{"compound": "AlCuNi2", "space_group": "Pmmm", "method": "DFT-PBEsol", "V/N [Å³/atom]": 11}
{"compound": "CdHg4Se2Te3", "space_group": "Imm2", "system": "biaxially strained by -0.5% in the (010) plane", "method": "DFT-r2SCAN", "V/N [Å³/atom]": 33}
{"compound": "ZrGe2C3", "space_group": "Imm2", "method": "PET-OMat-S (machine-learned potential)", "V/N [Å³/atom]": 14}
{"compound": "Ta3Ge2Si4", "space_group": "C222", "method": "DFT-r2SCAN", "V/N [Å³/atom]": 15}
{"compound": "GeSi5C2", "space_group": "Amm2", "method": "GFN1-xTB (tight binding)", "V/N [Å³/atom]": 16}
{"compound": "Ti3YB8", "space_group": "P6/mmm", "method": "DFT-PBEsol", "V/N [Å³/atom]": 9}
{"compound": "GaAlMn2LaC", "space_group": "P4mm", "method": "DFT-HSE06", "remark": "doubtful", "V/N [Å³/atom]": 17}
{"compound": "CdLi2GeS2Te2", "space_group": "Fmm2", "method": "PET-MAD-S 1.6 (machine-learned potential)", "V/N [Å³/atom]": 26}
{"compound": "ScCN2F", "space_group": "Cmcm", "method": "DFT-PBEsol", "V/N [Å³/atom]": 10}
{"compound": "hexagonal molybdenum monophosphide", "measured": "volume = 14.35 Å³/atom (diffraction)", "method": "DFT (LDA)", "V/N [Å³/atom]": 14}
{"compound": "NbBa2O4", "space_group": "I4/mmm", "method": "SCAN+rVV10", "V/N [Å³/atom]": 16}
{"compound": "Mg2BrI3", "space_group": "Pm", "system": "under uniaxial strain of +3% in the [010] direction", "method": "MACE-MPA-0+D3(BJ) (machine-learned potential)", "V/N [Å³/atom]": 33}